MgS2 (Pbca) was studied in DFT-r2SCAN, where its volume equals 19 Å^3/atom.

TiFe2Zn (Fm-3m) was studied in DFT-r2SCAN, where its volume equals 13 Å^3/atom.

Within DFT-r2SCAN, LiSr4B3N6 (Im-3m) is found to have a volume of 15 Å^3/atom. As measured, it has a volume of 14.80 Å³/atom (diffraction).

LaIrH6 (#205) was studied in DFT-r2SCAN, where its volume equals 9 Å^3/atom.

Within DFT-r2SCAN, SnReF6 (#148) is found to have a volume of 16 Å^3/atom.

LiCuO2 (#59) was studied in DFT-r2SCAN, where its volume equals 8 Å^3/atom.

ZnMn2Te4 (#82) was studied in DFT-r2SCAN, where its volume equals 31 Å^3/atom.

Within DFT-r2SCAN, Cs4CuO4 (#12) is found to have a volume of 24 Å^3/atom.

Within DFT-r2SCAN, YCoGa5 (P4/mmm) is found to have a volume of 17 Å^3/atom.

Within DFT-PBE, Sc6RuPd2 (P-62m) is found to have a volume of 21 Å^3/atom.

Within r2SCAN+U, Fe7O10 (C2/m) is found to have a volume of 11 Å^3/atom.

GdBeGa (#194) was studied in DFT-r2SCAN, where its volume equals 19 Å^3/atom.

ScMnCo2Si2 (#31) was studied in DFT-r2SCAN, where its volume equals 13 Å^3/atom.

Within DFT-r2SCAN, LiSrBe3F9 (#146) is found to have a volume of 13 Å^3/atom.

CaLaCoO4 (#123) was studied in DFT-r2SCAN, where its volume equals 12 Å^3/atom.

Within DFT-r2SCAN, V2H (#122) is found to have a volume of 10 Å^3/atom.

Within DFT-r2SCAN, AcNiAl2 (Cmcm) is found to have a volume of 21 Å^3/atom.

Within vdW-DF3-opt2, LaHBr (#166) is found to have a volume of 24 Å^3/atom.

Within DFT-PBE, Cs2Cu3Te2F (#166) is found to have a volume of 34 Å^3/atom.

LiZr5Sn3 (#193) was studied in DFT-PBE, where its volume equals 22 Å^3/atom.

KZnFeF6 (#74) was studied in r2SCAN+U, where its volume equals 15 Å^3/atom.

Within DFT-PBE, BaZr(BO3)2 (R-3c) is found to have a volume of 13 Å^3/atom. Experiment gives BaZr(BO3)2 (R3c) a volume of 13.07 Å³/atom (diffraction).

NaF2(BF4) (#2) was studied in DFT-r2SCAN, where its volume equals 13 Å^3/atom.

Within DFT-HSE06, BePO2N (Cc) is found to have a volume of 10 Å^3/atom.

β-NiO(OH) was studied in DFT-r2SCAN, where its volume equals 8 Å^3/atom.

Within DFT-r2SCAN, LiCu3SeS (P21/m) is found to have a volume of 19 Å^3/atom.

Within DFT-HSE06, Ag3HgF3 (#160) is found to have a volume of 18 Å^3/atom.

MnB2O4 (#5) was studied in r2SCAN+U, where its volume equals 8 Å^3/atom.

RbMoBr4 (#15) was studied in DFT-r2SCAN, where its volume equals 32 Å^3/atom.

Within r2SCAN+rVV10, NaTiF4 (#14) is found to have a volume of 13 Å^3/atom. Measurements on NaTiF4 (Pbcn) find a volume of 13.21 Å³/atom (diffraction).

CsTlIn2Te4 (I422) was studied in DFT-r2SCAN, where its volume equals 37 Å^3/atom.

Within DFT-PBE, MgHfN2 (R-3m) is found to have a volume of 11 Å^3/atom.